Formula	Space group	System	Functional	Result	lab value
CrUO6	#131	no spin	r2SCAN+U	volumetric mass density 3.37 g cm⁻³	-
Y3Pt5Al6	#71	-	a learned potential, at 300 K with vibrations, on a structure that the potential relaxed and DFT didn't	vibrationally corrected equilibrium volume at 300 K (machine learning interatomic potential) 17.56 Å³/atom	-
Ra2ThO4	#55	-	HSE06 hybrid DFT	volume 20 Å³/atom	-
BiPtTe5Br3	#9	-	r2SCAN+D4	volume 32 Å³/atom	-
yttrium hexaboride	#221	-	GGA-PBE	volumetric mass density 3.71 g cm⁻³; E_hull (compound itself excluded from the hull) 33 meV/atom; crystal binding energy relative to isolated atoms 6.36 eV per atom; D(EF) 0.12 per eV per atom	density 3.72 g/cm³ (cubic, theoretical density)
Rb2AuGaCl6	#225	-	r2SCAN+rVV10	volumetric mass density 4.22 g cm⁻³; E_hull (compound itself excluded from the hull) 124 meV/atom; crystal binding energy relative to isolated atoms 3.14 eV per atom	-
Cu3Au-type Pt3Pb	-	-	GGA-PBE	total magnetic moment per atom 0.0 Bohr magnetons per atom	-
LiBaYSe3	#63	-	r2SCAN+rVV10	volume 26 Å³/atom	-
Fe5O3Br9	Cm	-	the learned potential PET-OMATPES (at r2SCAN+U+rVV10's structures)	MLIP energy relative to the mixture or to the other trial 106 meV/atom; P_MLIP (DFT cell) 1.2 GPa	-
NaI4Br5	#82	-	GGA-PBE	calculated band-gap energy 1.6 eV	-
CsTcH8	#9	-	r2SCAN meta-GGA	volumetric mass density 3.46 g cm⁻³; crystal binding energy relative to isolated atoms 2.69 eV per atom	-
BaGdCuTe3	#63	-	GGA-PBE	maximum local moment m_max 6.89 Bohr magnetons; Js 0.00 T; energy by which FM order is favored over the best competing order -4 meV per magnetic atom	-
Mn2Ni4CuSb	#139	-	r2SCAN meta-GGA	total magnetic moment per atom 1.2 Bohr magnetons per atom	-
HfPtGa	#194	no spin	r2SCAN meta-GGA	shear elastic modulus 58 GPa; elastic modulus (E) 156 GPa	-
Ca5Ir3O12	#189	-	GGA-PBE	volumetric mass density 6.43 g cm⁻³; E_hull (compound itself excluded from the hull) -78 meV/atom; crystal binding energy relative to isolated atoms 5.40 eV per atom; D(EF) 0.52 per eV per atom	-
Cu3Si2Te2O13	#10	-	r2SCAN+D4	volumetric mass density 3.57 g cm⁻³; E_hull (compound itself excluded from the hull) 84 meV/atom	-
FeMo(SO4)3	#7	-	r2SCAN meta-GGA	heat of formation -1.5 eV per atom	-
Cs2Au3As2	#164	-	r2SCAN+rVV10	volume 35 Å³/atom	-
Cs3CuBi2	#12	-	r2SCAN meta-GGA	total magnetic moment per atom 0.0 Bohr magnetons per atom	-
Ac2TeI2	#166	-	GGA-PBE	calculated band-gap energy 0.0 eV	-
FeCoB	Ima2	-	r2SCAN meta-GGA	volumetric mass density 7.86 g cm⁻³; E_hull (compound itself excluded from the hull) 22 meV/atom; crystal binding energy relative to isolated atoms 5.43 eV per atom; D(EF) 0.48 per eV per atom	-
Rh3Be4	C2/m	-	r2SCAN meta-GGA	volumetric mass density 7.97 g cm⁻³; E_hull (compound itself excluded from the hull) 10 meV/atom; crystal binding energy relative to isolated atoms 5.14 eV per atom; D(EF) 0.23 per eV per atom	-
parakeldyshite (Na2ZrSi2O7)	P-1	-	the RPA on the volume (on PBEsol's orbitals)	volume in the random-phase approximation 12.50 Å³/atom	volume 12.61 Å³/atom (diffraction)
LiTaNb	Cmme	-	r2SCAN meta-GGA	heat of formation 0.0 eV per atom	-
wurtzite manganese monoselenide	-	-	r2SCAN meta-GGA	calculated band-gap energy 2.4 eV	MnSe (P63mc): band gap 3.5 eV (nanostructure, optical gap)
Li3Tl	#225	-	r2SCAN meta-GGA	total magnetic moment per atom 0.0 Bohr magnetons per atom	-
PS4	P1	-	r2SCAN+D4	calculated minimum direct band gap 2.03 eV	-
lithium tetrafluoroaurate	#12	-	r2SCAN meta-GGA	heat of formation -1.9 eV per atom	-
Sr2CrOsO6	Fm-3m	-	GGA-PBE	volume 12 Å³/atom	-
sodium tellurate(VI)	#13	-	GGA-PBE	calculated minimum direct band gap 1.92 eV	-
rubidium fluoroborate	#215	-	GGA-PBE	volumetric mass density 2.54 g cm⁻³; E_hull (compound itself excluded from the hull) 44 meV/atom; crystal binding energy relative to isolated atoms 4.93 eV per atom	-
Ba6Mo3O11	#71	-	r2SCAN+U	maximum local moment m_max 1.22 Bohr magnetons; Js 0.00 T; modulus of the electron spin polarization P(EF) 0.0 %; energy by which FM order is favored over the best competing order -83 meV per magnetic atom	-